DFT results

1. Sn2Ge5C (P3m1): DFT (PBEsol) density of states within about 0.2 eV of the Fermi energy 0.253 states/eV per atom
2. Ge<sub>2</sub>SSe (Pmn2<sub>1</sub>, #31), +1.6% biaxial strain in the (010) plane, other dimensions held: PBE0@PBE theoretical E<sub>g</sub> 2.34 eV [experimental value: unstrained Ge2SSe (alloy, Pnma): band gap 1.38 eV (polarised absorption and photoreflectance)]
3. Pt<sub>4</sub>S<sub>3</sub>Se<sub>5</sub> (P3m1, #156), P3m1 order with 25% unlike pairs: r2SCAN+D3(BJ) a 3.660 Å, unit-cell parameter c 20.77 Å, density ρ 8.761 g cm⁻³, avg. NN distance r<sub>NN</sub> 2.464 Å
4. NaPO3 (R-3c), +1.5% biaxial strain in the (0001) plane: SevenNet-0 (machine-learned potential) mean atomic volume 14.9 Å^3/atom [experimental value: unstrained NaPO3 (P21/c): volume 13.12 Å³/atom (diffraction)]
5. SrGa<sub>2</sub>H<sub>2</sub> (P-3m1, #164): DFT (PBEsol) (remark: doubtful) basal-plane Drude plasma energy ħω_p 1.793 eV, Drude plasma energy ħω_p along the c axis 1.624 eV, bulk resistivity × MFP, c direction 107.7 10⁻¹⁶ Ω m²
6. FeB-type hafnium monosilicide, +1.2% biaxial strain in the (100) plane: DFT (PBEsol) a 6.773 Å, length of lattice vector b 3.811 Å, unit-cell parameter c 5.273 Å, density ρ 10.08 g cm⁻³, avg. NN distance r<sub>NN</sub> 2.590 Å, minimum first-shell coordination distance d<sub>min</sub> of Si 2.480 Å [experimental value: HfSi (Pnma): a = 6.889, b = 3.772, c = 5.223 Å (diffraction, on the paper's own axes); unstrained HfSi (FeB type, Pnma): density 10.27 g/cm³]
7. GaAl3O6 (R-3): DFT-LDA theoretical smallest valence-to-conduction band gap at the same k-point 5.050 eV [experimental value: GaAl3O6 (alloy, R-3c): band gap 7.88 eV (film, XPS energy-loss onset)]
8. Mg2SiO4 (I4/mmm), at 2.5 GPa: DFT (PBE) mean atomic volume 9.3 Å^3/atom [experimental value: Mg2SiO4 (Pnma) at ambient pressure: volume 10.34 Å³/atom (diffraction)]
9. IrMo<sub>2</sub>Al (P4/mmm, #123): PET-OMat-S (machine-learned potential) Voigt–Reuss–Hill shear modulus 100.7 GPa, Young's modulus E in the Hill approximation 263.2 GPa, elastic constant C<sub>11</sub> 441.4 GPa, elastic constant C<sub>12</sub> 86.40 GPa, elastic constant C<sub>13</sub> 185.9 GPa, elastic constant C<sub>33</sub> 261.9 GPa
10. HfNiSi (F-43m): DFT-LDA mean atomic volume 15.2 Å^3/atom
11. HfSnSe<sub>4</sub> (P2/m, #10): DFT (r2SCAN) N(E<sub>F</sub>) 0.162 states/eV per atom
12. WMoO<sub>6</sub> (P4cc, #103), -2.25% biaxial strain in the (001) plane: DFT (r2SCAN) theoretical smallest valence-to-conduction band gap at the same k-point 1.333 eV
13. Na2ZnVO4 (P-6m2): DFT (r2SCAN) (remark: doubtful) spin polarization near E<sub>F</sub> -19.35 %, largest atomic spin magnetic moment 0.225 Bohr magnetons
14. LaLuFe<sub>2</sub>O<sub>6</sub> (R32, #155): MACE-MPA-0 (machine-learned potential) (remark: without LO-TO splitting) highest Γ-point phonon frequency 520 cm⁻¹
15. Sr<sub>3</sub>Ru<sub>2</sub>O<sub>7</sub> (bilayer strontium ruthenate) (I4/mmm, #139): MACE-MPA-0 (machine-learned potential) mean atomic volume 13.5 Å^3/atom [experimental value: volume 12.96 Å³/atom (diffraction)]
16. Mg<sub>2</sub>CdZnS<sub>4</sub> (P4mm, #99): HSE06@PBE theoretical smallest valence-to-conduction band gap at the same k-point 2.252 eV